Simulation summary

Formula  Symmetry  Case  Theory  Remark  Mean atomic volume [Å³ per atom]  experiment
MoRh  P4/mmm  -2.4% biaxial strain in the (001) plane  DFT (PBEsol)  -  13.9  -
InAg2RhLa4  R-3m  -  DFT (r2SCAN)  -  27.1  -
Pd2FeSe2  Ibam  uniaxially strained by -1.6% along [010]  DFT (r2SCAN)  doubtful  16.6  -
AgBC4PN3  R3m  -  hybrid DFT (HSE06)  -  20.9  -
TiPd2Ag4  C2/m  -  DFT (r2SCAN)  -  16.3  -
FeK2Se2  Ibam  -  DFT (r2SCAN)  -  29.0  -
CaAl2S4 (calcium thioaluminate)  I422  -  DFT (PBEsol)  -  21.2  -
La2Ir3NiP4  P-4m2  -  DFT (r2SCAN)  -  16.9  -
ZnSnPbSe3  P2_1/m  -  SOGGA  -  26.4  -
Zn2CdSSe2  Imm2  -  DFT (r2SCAN)  -  23.6  -
Ca4N2ClI  R-3m  -  hybrid DFT (HSE06)  -  21.0  -
MoW2Ta3  Cmmm  -  PET-MAD-S 1.6 (machine-learned potential)  -  16.8  -
Ag5Se2Cl  C2/m  +1.6% biaxial strain in the (001) plane  PET-OMat-S (machine-learned potential)  -  22.3  -
Br (bromine)  Fmmm  -  HSE06+D3  -  39.9  Br (Cmce): volume = 32.99 Å³/atom (170 K, diffraction)
Mn2Nb5Ta5  Pmmm  -  DFT (r2SCAN)  -  16.8  -
Cu7Ni2  P-31m  -  r²SCAN+rVV10  -  11.0  -